MACE-MPA-0 (machine-learned potential) run on Ga2GeSiO7 (Cm) finished: volume = 11 Å³ per atom
RPBE run on Ru4GeSi3 (Pm, monoclinic) finished: calculated band gap = 0.0 eV
DFT (PBE) run on cubic lead hafnium oxide finished: volume = 14 Å³ per atom [measured: PbHfO3 (Pbam): volume = 14.12 Å³/atom (diffraction)]
PET-OMat-S (machine-learned potential) run on TiZrSr2O6 (P4/mmm, tetragonal), at 10 GPa finished: volume = 13 Å³ per atom
SevenNet-l3i5 (machine-learned potential) run on W2CuAl5 (P4/mmm), -0.8% uniaxial strain along [100] finished: energy relative to the unstrained cell = -0.077 meV/atom, uniaxial stress, positive in tension = 0.183 GPa
HSE06@PBE run on InBN2 (R3m, rhombohedral) finished: calculated band gap = 1.9 eV
SCAN run on A15 Mo3Si (Pm-3n) (remark: doubtful) finished: density of states within about 0.2 eV of the Fermi level = 0.464 states/eV per atom
r2SCAN meta-GGA run on HgCd2S3 (I-4m2, tetragonal) finished: lattice constant a = 4.178 Å, lattice constant c = 17.66 Å, density = 5.620 g/cm³, mean distance to the nearest neighbour = 2.551 Å, shortest distance from Cd to its first shell of neighbours = 2.547 Å, longest distance from Cd to its first shell of neighbours = 2.550 Å
PET-OMAD-S (machine-learned potential) run on Sc4InN5 (R-3m), +1% uniaxial strain along [11-20], other dimensions held finished: energy relative to the unstrained cell = 1.406 meV/atom, uniaxial stress, positive in tension = 3.907 GPa
r2SCAN+rVV10 run on AsNiSe3 (C2/m), at 4.5 GPa finished: volume = 19 Å³ per atom
DFT-LDA run on GeSb2S4 (R3m) finished: calculated smallest direct gap = 0.224 eV
DFT (PBEsol) run on Ni2BaAs2O8 (R-3, rhombohedral) (remark: doubtful) finished: mean electron effective mass = 4.30 electron masses
r2SCAN meta-GGA run on SnGeS2 (P4/nmm, tetragonal) finished: calculated band gap = 0.3 eV
PET-OMat-S (machine-learned potential) run on CdAu2Co4Li (Pmmm, orthorhombic) finished: formation energy = 0.3 eV per atom
r2SCAN+D3(BJ) run on moschelite (HgI) (I4/mmm), -0.75% uniaxial strain along [100] finished: mean electron effective mass = 0.21 electron masses
DFT (PBE) run on L12 Pt3Sc (Pm-3m, cubic) (remark: doubtful) finished: mean Fermi velocity = 3.771 10⁵ m/s
DFT (PBE) run on theta-TaN (P-6m2), +3% biaxial strain in the (0001) plane, other dimensions held finished: mean distance to the nearest neighbour = 2.277 Å, shortest distance from Ta to its first shell of neighbours = 2.277 Å, longest distance from Ta to its first shell of neighbours = 2.277 Å
r2SCAN meta-GGA run on Sn2CSi5 (Cmm2, orthorhombic), -1.5% uniaxial strain along [010] finished: lattice constant a = 7.627 Å, lattice constant b = 7.646 Å, lattice constant c = 5.546 Å, density = 4.003 g/cm³, mean distance to the nearest neighbour = 2.209 Å, shortest distance from Sn to its first shell of neighbours = 2.290 Å
GW (G0W0@PBEsol) run on orthorhombic GeS (Pnma) finished: calculated smallest direct gap = 1.528 eV [measured: smallest direct gap = 1.59 eV (single crystal, 295 K, photoreflectance)]
DFT-LDA run on WTaSe4 (P-3m1, trigonal) finished: density of states within about 0.4 eV of the Fermi level = 0.356 states/eV per atom
DFT (PBEsol) run on Pd2Ge (P63/mmc), at 5 GPa finished: density of states within about 0.2 eV of the Fermi level = 0.485 states/eV per atom
DFT (PBEsol) run on ZnMgO2 (P3m1, trigonal), +3% biaxial strain in the (0001) plane finished: lattice constant a = 3.365 Å, lattice constant c = 4.903 Å, density = 4.202 g/cm³, mean distance to the nearest neighbour = 1.994 Å, shortest distance from Mg to its first shell of neighbours = 1.988 Å, longest distance from Mg to its first shell of neighbours = 2.010 Å
DFT (PBE) run on ZrTaSi2 (Pmmm) (remark: doubtful: it includes the strain energy of another functional's geometry) finished: formation energy = -0.4 eV per atom
DFT-LDA run on LiGaO2 (I41/amd) finished: calculated band gap = 3.3 eV [measured: LiGaO2 (Pna21): band gap = 5.6 eV (powder, optical band gap)]
HSE06 hybrid DFT run on YIn2GaO6 (R3), +1% uniaxial strain along [1-100] finished: calculated band gap = 3.5 eV
PET-OMat-S (machine-learned potential) run on CdPb3SeTe3 (Pmmm, orthorhombic) finished: volume = 32 Å³ per atom
DFT (PBE) run on In2SeS, sheet finished: lattice constant a = 3.988 Å, lattice constant b = 20.70 Å, mean distance to the nearest neighbour = 2.590 Å, height between the outermost atoms = 5.500 Å
SCAN run on 4H-germanium carbide, -2% biaxial strain in the (0001) plane finished: hole mass (harmonic mean over directions) = 0.437 m_e, energy relative to the unstrained cell = 17.37 meV/atom, mean in-plane stress, positive in tension = -11.34 GPa
PET-OMAD-S (machine-learned potential) run on AlGa3In2P6 (Cm, monoclinic) (remark: without LO-TO splitting) finished: highest zone-center phonon frequency = 434 cm⁻¹
DFT (PBE) run on Ge3Si5 (C2/c) finished: lattice constant a = 7.885 Å, lattice constant b = 11.15 Å, lattice constant c = 8.818 Å, density = 3.432 g/cm³, mean distance to the nearest neighbour = 2.390 Å, β of the conventional cell = 116.6 °
HSE06 hybrid DFT run on CrTi3ZrN5 (I4mm) finished: largest spin moment on one atom = 2.415 μB
revPBE run on CoAl3 (P-6m2) finished: net magnetic moment = 0.1 μB per atom